First-principles data

## tungsten diarsenide (WAs₂) (P6₂22)
LDA results
volume: 16 Å³ per atom

## NiTi₂ (Fm3̄m)
PET-OMat-S (machine-learned potential) results
volume: 17 Å³ per atom
observed: NiTi2 (Fd-3m): volume = 15.11 Å³/atom (diffraction)

## SiO2 (I4/mmm), +1.5% biaxial strain in the (001) plane
non-SCC DFTB (tight binding) results
volume: 17 Å³ per atom
observed: unstrained SiO2 (P3121): volume = 12.58 Å³/atom (diffraction)

## CuZnAsF (P3m1), at 6 GPa
r2SCAN results
volume: 16 Å³ per atom

## Hf₃TiW₈ (R3m), under uniaxial strain of -1.6% in the [0001] direction
PET-OMat-S (machine-learned potential) results
volume: 18 Å³ per atom

## lithium zinc phosphide (LiZnP) (F4̄3m), under uniaxial strain of +0.5% in the [001] direction
PET-OMat-S (machine-learned potential) results
volume: 16 Å³ per atom
observed: unstrained LiZnP (F-43m): volume = 16.08 Å³/atom (diffraction)

## KPb₂PBr₂ (P6̄m2), at 2 gigapascals
PET-MAD-S 1.6 (machine-learned potential) results
volume: 29 Å³ per atom

## PbSi₄Ge₅ (I4̄m2)
r2SCAN results
volume: 23 Å³ per atom

## Sn4S2SeTe (Pmmm)
r2SCAN results
volume: 27 Å³ per atom

## HfCrSb₂ (P3̄m1), biaxial ε∥ = +1%, (0001) plane
PBEsol results
volume: 22 Å³ per atom

## SnSi₃ (Fmm2)
vdW-DF-cx results
volume: 25 Å³ per atom

## Ta₂Nb₄C₃ (C2/m), C2/m ordered phase, 50% dissimilar pairs
LDA results
volume: 14 Å³ per atom

## K2NiF4-type Sr₂ZrO₄, biaxial ε∥ = -4.5%, (001) plane
PET-OMat-S (machine-learned potential) results
volume: 15 Å³ per atom

## Hf₄Se₃S₅ (Cm)
PBEsol+D3(BJ)-ATM results
volume: 21 Å³ per atom

## CaMnSO₂ (P4/mmm)
LDA results
volume: 13 Å³ per atom

## AuAg₃ (R3̄m)
PBEsol results
volume: 17 Å³ per atom

## lanthanum scandium oxide (LaScO₃) (P3m1), at 8 gigapascals
PBEsol results
volume: 13 Å³ per atom
observed: LaScO3 (Pnma) at ambient pressure: volume = 13.31 Å³/atom (diffraction)

## BaCaTi₂O₆ (Fm3̄m)
PBEsol results
volume: 12 Å³ per atom

## B2NSb (P-6m2)
LDA results
volume: 15 Å³ per atom

## manganese monoarsenide (MnAs) (P6₃/mmc), wurtzite input cell
r2SCAN results
remark: not the ground state
volume: 21 Å³ per atom
observed: MnAs (Pnma): volume = 16.73 Å³/atom (diffraction)

## beta-AuCd, biaxial ε∥ = -0.5%, (110) plane
r2SCAN results
volume: 19 Å³ per atom
observed: unstrained AuCd (Pm-3m): volume = 18.30 Å³/atom (diffraction)

## HfMn6Sn6 (P6/mmm), spins alternating (10-11) planes
PBE results
volume: 18 Å³ per atom

## Ga₇P₅As₂ (R3m), biaxial ε∥ = +3%, (101̄0) plane
GFN1-xTB (tight binding) results
volume: 24 Å³ per atom

## TaNbO5 (Pm), +2% uniaxial strain along [001]
PET-OMat-S (machine-learned potential) results
volume: 14 Å³ per atom